Computed values

Measurements on AlP (F-43m) at ambient pressure find a band gap of 2.45 eV (300 K, indirect absorption edge). GGA-PBE gives wurtzite aluminium phosphide (P6_3mc, No. 186) (at 3 GPa) a theoretical band gap of 1.91 eV.